1. rhombohedral Fe$_3$Co$_3$Si$_2$ (R3m), $\mathrm{As_{Si}}$ center (next to 5 Co and 3 Fe), 12.5% As doping: DFT (PBEsol) (remark: doubtful) DOS within ~0.4 eV of E$_F$ 0.633 states/eV per atom, spin polarization near the Fermi level -24.97 %
2. cubic LiCrRu$_2$ (Fm$\bar{3}$m), $\mathrm{Mn_{Ru}}$ center, site fraction 1/16: DFT (PBE) DOS within ~0.4 eV of E$_F$ 0.776 states/eV per atom, spin polarization near the Fermi level -4.58 %, total magnetic moment per cell 3.312 Bohr magnetons, maximum local spin moment 2.988 Bohr magnetons
3. B2 rhodium aluminide: optB86b-vdW DOS within ~0.4 eV of E$_F$ 0.340 states/eV per atom
4. monoclinic Zr$_2$Hf$_4$C$_5$N (C2): DFT (PBEsol) DOS within ~0.4 eV of E$_F$ 0.159 states/eV per atom
5. HfZrTiN3 (P3m1), Sc substituting for Zr, 11.1% Sc: r²SCAN+D3(BJ)-ATM DOS within ~0.4 eV of E$_F$ 0.325 states/eV per atom
6. trigonal Ti$_3$VAl$_2$C$_2$ (P3m1): DFT (PBEsol) DOS within ~0.4 eV of E$_F$ 0.447 states/eV per atom
7. hexagonal molybdenum mononitride (MoN) (P6$_3$/mmc), $\mathrm{W_{Mo}}$ center (site 1 of 2), -0.8% biaxial strain in the (0001) plane, 1/16 doping: DFT-LDA DOS within ~0.4 eV of E$_F$ 0.404 states/eV per atom
8. FeAl (Pm-3m): revPBE DOS within ~0.4 eV of E$_F$ 1.093 states/eV per atom, spin polarization near the Fermi level -66.56 %, maximum local spin moment 0.739 Bohr magnetons [expt.: ordered moment = 0 μB (for Fe)]
9. orthorhombic Cu$_3$SSe$_2$ (Cmcm), $\mathrm{Cl_{Se}}$ center, site fraction 1/12: PBE+D3(BJ) DOS within ~0.4 eV of E$_F$ 0.444 states/eV per atom
10. RuCuAl4 (R-3m), Zn substituting for Al (10-fold site), 25% Zn: DFT-LDA DOS within ~0.4 eV of E$_F$ 0.447 states/eV per atom
11. HfTi3CN (Amm2), Zr substituting for Hf, 1 in 4: DFT (PBEsol) DOS within ~0.4 eV of E$_F$ 0.580 states/eV per atom
12. rhombohedral Zr$_4$CN$_3$ (R$\bar{3}$m), $\mathrm{Sc_{Zr}}$ center (next to 3 C and 3 N), site fraction 1/16: DFT (PBE) DOS within ~0.4 eV of E$_F$ 0.268 states/eV per atom
13. triclinic HfTaCN (P1), $\mathrm{Mo_{Hf}}$ center (site 2 of 3), site fraction 1/6: DFT (PBEsol) DOS within ~0.4 eV of E$_F$ 0.312 states/eV per atom
14. monoclinic FeCo$_2$Ni$_5$ (Pm): LAK DOS within ~0.4 eV of E$_F$ 0.809 states/eV per atom, spin polarization near the Fermi level -69.41 %, maximum local spin moment 2.991 Bohr magnetons
15. hexagonal NbWSe$_4$ (P$\bar{6}$m2), $\mathrm{Cl_{Se}}$ center (next to 3 W), 25% Cl doping: PBE+D3(BJ) DOS within ~0.4 eV of E$_F$ 0.705 states/eV per atom
16. hexagonal TaWS$_4$ (P$\bar{6}$m2): optB86b-vdW (remark: doubtful) DOS within ~0.4 eV of E$_F$ 0.334 states/eV per atom
17. C49 hafnium disilicide (Cmcm), neutral $\mathrm{V_{Si}}$ center (next to 6 Hf and 2 Si), 30-atom simulation cell: WC DOS within ~0.4 eV of E$_F$ 0.241 states/eV per atom
18. scheelite-type AgO$_4$I: DFT (PBEsol) (remark: doubtful) DOS within ~0.4 eV of E$_F$ 0.115 states/eV per atom
19. Ti2HfCN2 (I4/mmm): SCAN DOS within ~0.4 eV of E$_F$ 0.359 states/eV per atom
20. hexagonal NaPt$_3$B (P6/mmm), neutral $\mathrm{H_{i}}$ center, 30-atom simulation cell: AM05 DOS within ~0.4 eV of E$_F$ 0.279 states/eV per atom
21. hexagonal HfNb$_5$N$_6$ (P$\bar{6}$m2), $\mathrm{C_{N}}$ center (site 2 of 3), 16.7% C doping: DFT (PBEsol) DOS within ~0.4 eV of E$_F$ 0.277 states/eV per atom
22. triclinic AlCu (P$\bar{1}$), $\mathrm{Pb_{Al}}$ center (next to 5 Al and 6 Cu), site fraction 1/15: DFT (PBEsol) DOS within ~0.4 eV of E$_F$ 0.232 states/eV per atom
23. orthorhombic TiMoCo$_2$Si$_2$ (Pmn2$_1$): r2SCAN meta-GGA DOS within ~0.4 eV of E$_F$ 0.573 states/eV per atom
24. trigonal CoPdNi (P3m1), $\mathrm{Mn_{Ni}}$ center, 11.1% Mn doping: DFT-LDA DOS within ~0.4 eV of E$_F$ 1.233 states/eV per atom, spin polarization near the Fermi level -53.49 %, total magnetic moment per cell 26.67 Bohr magnetons, maximum local spin moment 3.077 Bohr magnetons